With HSE06, we obtain for Al1 In2 N5 Sc2 in No. 166 (R-3m ordering, 0% unlike pairs) a calculated E_gap of 2.57 eV.

With r2SCAN, we obtain for As1 Np1 S1 in No. 129 (+1.5% (001) biaxial strain, out-of-plane dimension fixed) a calculated E_gap of 0.00 eV.

Calculations on Ce1 Cu2 Ge2 La1 in No. 187 with HSE12s yield a calculated E_gap of 0.00 eV.

Calculations on Co1 Ge2 Ta1 in No. 129 with HSEsol yield a calculated E_gap of 0.00 eV.

Calculations on C1 O2 in No. 136 with DD-RSH-CAM yield a calculated E_gap of 11.97 eV.

With rev-vdW-DF2, we obtain for Ag3 Au1 Ba2 Ge4 in No. 115 (external pressure of 6 GPa) a calculated E_gap of 0.00 eV.

Calculations on Cd2HgZnS4 in Pm (Pm order with 46% unlike pairs) with PBEsol yield a calculated E_gap of 0.72 eV.

With r2SCAN, we obtain for Hf1 Mo1 N3 W1 in No. 44 (external pressure of 2.5 GPa) a calculated E_gap of 0.00 eV.

With HSE06, we obtain for B4 Mn1 in No. 71 a calculated E_gap of 0.00 eV.

With PBEsol+DMFT, we obtain for Ag1 Ni1 Rh1 W1 in No. 99 a calculated E_gap of 0.00 eV.

With HSE12, we obtain for Ir2 Lu1 Ti2 in No. 139 a calculated E_gap of 0.00 eV.

Calculations on Hg1 N3 in No. 14 with r²SCAN+D3(BJ) yield a calculated E_gap of 2.43 eV.

Calculations on Cu1 F6 In1 Rb1 in No. 149 with r2SCAN yield a calculated E_gap of 0.00 eV.

With mTASK, we obtain for N1 O1 Sc1 V1 in No. 123 a calculated E_gap of 0.86 eV.

Calculations on Cd1 Cu7 in No. 225 (uniaxially strained by +1.5% along [001]) with vdW-DF-cx yield a calculated E_gap of 0.00 eV.

With r2SCAN, we obtain for Co10 Cu2 Mo1 W3 in No. 123 a calculated E_gap of 0.00 eV.

With HSE06, we obtain for Ir3 Ti5 in No. 229 a calculated E_gap of 0.00 eV.

With WC, we obtain for antiperovskite Fe3CuN a calculated E_gap of 0.00 eV.

Calculations on MnCo5Tl6 in Cmmm with HSE06 yield a calculated E_gap of 0.00 eV.

With WC, we obtain for F6 Mo1 Sr1 in No. 225 a calculated E_gap of 0.00 eV.

Calculations on Ga2 Gd9 Zn1 in No. 65 with HSE06 yield a calculated E_gap of 0.00 eV.

Calculations on H1 K1 Se1 in No. 11 (at the lattice parameters of RbHSe) with BEEF-vdW yield a calculated E_gap of 2.49 eV.

With r²SCAN+D3(BJ), we obtain for C2H10N2OSe3W in No. 14 a calculated E_gap of 2.27 eV.

With HSE06, we obtain for Cu1 Hg1 Sc1 Te3 in No. 8 a calculated E_gap of 1.56 eV.

Calculations on Hg3 Ni1 Ti8 in No. 123 with HSE06 yield a calculated E_gap of 0.00 eV.

With LDA, we obtain for gamma-glycine (C2H5NO2) a calculated E_gap of 5.06 eV. In experiments on it, the optical gap is 4.86 eV (UV-vis transmission).

With HSE06, we obtain for Ac1 Li2 Na1 Sb2 in No. 164 a calculated E_gap of 0.81 eV.

Calculations on Br2 Zn1 in No. 164 with DD-RSH-CAM yield a calculated E_gap of 5.38 eV.

With GW (G0W0 from PBEsol), we obtain for In1 S1 in No. 221 a calculated E_gap of 0.00 eV. Experiment gives In1 S1 (orthorhombic, Pnnm) a band gap of 2.07 eV (4.2 K).

Calculations on Sr4 Zn1 in No. 139 ((100) biaxial strain, ε = +1.2%) with LDA yield a calculated E_gap of 0.00 eV.

With HSE06, we obtain for Be1 Cu4 S5 in No. 160 a calculated E_gap of 0.00 eV.

Calculations on Ba2 Ir3 Pt1 in No. 15 with BLYP yield a calculated E_gap of 0.00 eV.